Computed values

According to PBE, L12 NiPt3 (space group Pm-3m) (remark: not the ground state) has a mean atomic volume of 15 Å3/atom.

According to PBE+U, tetragonal Ca₂RuCrO₆ (space group P4/mmm) has a maximum spin magnetic moment on a single atom of 2.770 Bohr magnetons.

According to PBEsol, rhombohedral InSc₃O₆ (space group R3) ((0001) plane strained biaxially by +2%) has an energy relative to the unstrained structure of 10.18 meV per atom and an average of the two in-plane principal stresses (tension taken as positive) of 6.777 GPa.

According to PET-OMAD-S (machine-learned potential), tetragonal Pb₂TeS (space group P4/mmm) ([110]–[001] shear strain: +1.8%) has an energy relative to the unstrained structure of 0.298 meV per atom and a shear stress of 0.178 GPa.

At the rev-vdW-DF2 level, tetragonal Cu₂CdSnO₄ (space group P4mm) shows an average DOS within approximately ±0.2 eV of the Fermi level of 0.298 states/eV per atom, a spin polarization near EF of -5.84 % and a maximum spin magnetic moment on a single atom of 0.098 Bohr magnetons.

According to LDA, trigonal ReMoS₃Se (space group P3m1) has a mean atomic volume of 17 Å3/atom.

At the PET-MAD-S 1.6 (machine-learned potential) level, tetragonal ZrAg (space group P4/mmm) shows an E_form of 0.0 eV atom⁻¹.

At the PBE+D3(BJ) level, trigonal LaLuO₃ (space group P3m1) (+1.6% uniaxial strain parallel to [0001]) shows an energy relative to the unstrained structure of 1.322 meV per atom and a uniaxial stress (tension positive) of 1.780 GPa.

According to PET-OMat-S (machine-learned potential), Co3NiSb3As5 (space group Pm) has a wavenumber of the lowest-lying optical phonon at the Brillouin zone centre (negative if imaginary) of 64.92 cm^-1.

At the Tersoff (force field) level, tetragonal Si (space group P4₃2₁2) shows a mean atomic volume of 19 Å3/atom. In the lab, Si (Fd-3m) shows a volume of 20.02 Å³/atom (298 K, diffraction).

At the PBE level, tetragonal TaTe₄ (space group P4/mcc) shows a mean atomic volume of 31 Å3/atom. In experiments on TaTe4 (P4cc), the volume is 28.89 Å³/atom (diffraction).

According to PBEsol, rhombohedral LiMn₃Fe₂O₈ (space group R3m) (at 1.5 GPa) has a ΔV/V0 of -0.766 %.